Cu4AuSi (Imma) was studied in r2SCAN, where its mean Bader basin volume (Cu) equals 11.3 Å³, its mean Bader basin volume (Au) equals 18.4 Å³ and its mean Bader basin volume (Si) equals 13.1 Å³.
Within r2SCAN, monoclinic rubidium scandium fluoride (Rb2Sc3F11) (P2_1/m) is found to have a nearest neighbours (Sc–F) of 1.97 Å and a nearest neighbours (Rb–F) of 2.83 Å.
Within r2SCAN, Sc3P2 (Pnma) is found to have a unscreened plasma energy of free electrons of 1.90 eV, a least unscreened plasma energy over polarisations of 1.36 eV, a lowest plasmon of 17.04 eV, a sunlight absorbed by an opaque piece of 57 %, a daylight through a 10 nm film of 51 % and a width of hyperbolic range of 0.00 eV.
Within r2SCAN, tetragonal Zr-V-Ga compound ZrV2Ga2 (I4/mmm) is found to have a density of 6.77 g/cm³.
Nd(HSeO3)(SeO3)·2H2O (P212121) was studied in r2SCAN+rVV10, where its electrons per atom (filled shells, O 2p) equals 4.9 and its band centre from the valence band top (filled shells, O 2p) equals -2.48 eV.
monoclinic rubidium thallium indium chloride (RbTl2In3Cl6) (C2/m) was studied in r2SCAN+rVV10, where its electron density of states mass equals 0.82 m_e, its effective density of conduction states at 300 K equals 1.8e+19 per cm³, its distance to the next conduction band equals 0.69 eV, its hole mass equals 0.85 m_e, its hole density of states mass equals 1.8 m_e and its effective density of valence states at 300 K equals 6e+19 per cm³.
monoclinic sodium yttrium neptunium selenide (Na2Y2NpSe6) (C2/m) was studied in r2SCAN+rVV10, where its electron mass (along b) equals 2.1 m_e and its electron mass (along a) equals 6.5 m_e.
Within r2SCAN+rVV10, tetragonal rubidium thallium niobium chloride (Rb2TlNbCl6) (I4/m) is found to have an electron mass (in the ab plane) of 2.9 m_e.
Within r2SCAN, tetragonal Ti-Pd-Al compound Ti2Pd9Al (P4/mmm) is found to have a permittivity at 633 nm (ε1) of -2.3 and a permittivity at 633 nm (ε2) of 46.
tetragonal Mg-Rh-Au-In compound Mg5RhAu2In2 (P4/mbm) was studied in r2SCAN, where its nearest neighbours (Mg–Rh) equals 2.67 Å, its nearest neighbours (Mg–Au) equals 2.71 Å and its nearest neighbours (Au–In) equals 2.91 Å.
Within r2SCAN+U, NaCo2As3O10 (P-1) is found to have a volume of 12.5 Å³/atom. As measured, it has a volume of 12.44 Å³/atom (298 K, diffraction).
rhombohedral bismuth tin telluride (Bi2Sn3Te6) (R3m) was studied in r2SCAN+rVV10, where its nearest neighbours (Sn–Te) equals 2.97 Å and its nearest neighbours (Bi–Te) equals 3.07 Å.
trigonal lithium cerium zinc arsenide (LiCeZnAs2) (P3m1) was studied in r2SCAN, where its mean electron effective mass equals 0.67 m_e.
rhombohedral Sc-Zn-In compound Sc2Zn16In (R3m) was studied in r2SCAN, where its field gradient Vzz (In) equals -9.48 ×10²¹ V/m², its field gradient's asymmetry (In) equals 0.00, its quadrupole coupling size (In) equals 177 MHz and its highest NQR line (In) equals 29.5 MHz.
Within r2SCAN, SrAl2(PO4)2F2 (P212121) is found to have a mean Bader basin volume (Sr) of 17.9 Å³, a mean Bader basin volume (Al) of 3.1 Å³, a mean Bader basin volume (P) of 2.7 Å³, a mean Bader basin volume (O) of 14.7 Å³ and a mean Bader basin volume (F) of 12.2 Å³.
orthorhombic CmBS3 (Pna2_1) was studied in r2SCAN, where its sizes of spin moments (with spin-orbit coupling, Cm) equals 6.59 μB.
orthorhombic Zr-Ir-Ga compound ZrIrGa (Pnma) was studied in r2SCAN, where its electrons per atom (filled shells, Ga 4p) equals 2.3 and its band centre from the Fermi level (filled shells, Ga 4p) equals -3.54 eV.
monoclinic NH4VO(PO4)·H2O (P2_1) was studied in r2SCAN+U+rVV10, where its net magnetic moment equals 0.07 μB/atom.
Within r2SCAN, tetragonal ordered ScAs0.8P0.2 (I4/m) is found to have a unscreened plasma energy of free electrons of 2.63 eV, a lowest plasmon of 0.63 eV, a width of clear window above plasmon of 0.00 eV, a sunlight absorbed by an opaque piece of 58 %, a daylight through a 10 nm film of 31 % and a width of hyperbolic range of 0.00 eV.
Within r2SCAN, cubic Nb-Mo-Ru compound Nb6MoRu (Pm-3) is found to have an electrons per atom (filled shells, Nb 4d) of 4.2, a band centre from the Fermi level (filled shells, Nb 4d) of -1.98 eV, an electrons per atom (filled shells, Mo 4d) of 5.2, a band centre from the Fermi level (filled shells, Mo 4d) of -1.87 eV, an electrons per atom (filled shells, Ru 4d) of 7.2 and a band centre from the Fermi level (filled shells, Ru 4d) of -2.45 eV.
rhombohedral bismuth arsenide (BiAs3) (R-3m) was studied in r2SCAN+rVV10, where its electrons per atom (filled shells, As 4p) equals 3.3 and its band centre from the Fermi level (filled shells, As 4p) equals -3.77 eV.
tetragonal strontium copper arsenide (SrCu4As3) (P4/mmm) was studied in r2SCAN, where its density equals 6.80 g/cm³.
tetragonal AgCuOTe (P4/nmm) was studied in r2SCAN, where its states at the Fermi level equals 0.35 per eV per atom.
Within r2SCAN+rVV10, C18H12F2O6 (P21/c) is found to have an electrons per atom (filled shells, F 2p) of 5.3 and a band centre from the valence band top (filled shells, F 2p) of -5.66 eV.